PET-OMAD-S (machine-learned potential) predicts that triclinic GeCSi4 [#2] has a transverse elastic wave velocity in the polycrystal of 4.523 km s⁻¹ and an elastic Debye temperature θ_D of 585.4 K.
PBEsol predicts that orthorhombic ordered Sc0.6Al0.4N(010) surface [#71] (4.4 Å film) has a valence band maximum below the vacuum level of 3.80 eV.
PBEsol predicts that orthorhombic CuCoNb [#74] has an average DOS within approximately ±0.4 eV of the Fermi level of 1.260 states/eV per atom, a spin polarization near E_F of 1.24 % and a maximum site-projected spin moment of 0.225 μB.
revPBE gives trigonal AlGaNP(11-20) surface [#156] (8.6 Å film) an E_vac − E_CBM of 3.45 eV.
PBE predicts that Mg substituting for In in InN [F-43m] (1 in 16) has a substitution energy of -0.25 eV.
PBEsol gives tetragonal MnCoPrSi2 [#119] a calculated VBM–CBM gap of 0.00 eV.
PBE gives RbNaHI [P4mm] a cell parameter a of 4.335 angstrom and a unit cell dimension c of 7.442 angstrom.
PET-MAD-S 1.6 (machine-learned potential) predicts that monoclinic TaPbSi2C2Ge2 [#3] has a K_0 of 98 GPa.
HSE06@PBE predicts that perovskite magnesium metagermanate(001) surface (7.4 Å film) has a calculated minimum direct band gap of 3.460 eV. Experimentally, bulk MgGeO3 (Pbca) has an optical gap of 5.68 eV (polycrystal, 295 K, diffuse reflectance).
PBE predicts that trigonal ordered Ga0.5Al0.5Sb0.75As0.25 [#156] (remark: doubtful: it includes the strain energy of another functional's geometry) has a formation energy per atom of -0.20 eV per atom.
WC predicts that rhombohedral ordered Mg0.5Cd0.5Ga2O4 [#160] (remark: doubtful: it includes the strain energy of another functional's geometry) has a formation energy per atom of -1.92 eV per atom.
PET-MAD-S 1.6+D3(BJ) (machine-learned potential) gives monoclinic aluminium niobate an atomic volume of 11.7 Å^3/atom.
PBEsol predicts that a substitutional Ti impurity at the Ga site (Ti_Ga) in trigonal GaScCu2O4 [#164] (1 in 4) (remark: doubtful: the moment doesn't fit the electron count, so bands are partly filled on this k-mesh) has a net spin magnetisation per cell of 0.875 μB and a maximum site-projected spin moment of 0.552 μB.
Tersoff (force field) predicts that beta-beryllia(001) surface (6.7 Å film) has a surface energy of 1.57 J/m2.
PBE predicts that a sheet of 1T-PtS2 [P-3m1] (2 layers) has a valence band maximum below the vacuum level of 5.57 eV.
PET-OMAD-S (machine-learned potential) gives the (11-20) surface of Ti2TaW3 [P3m1] (9.0 Å film) a surface energy of 2.69 J/m2.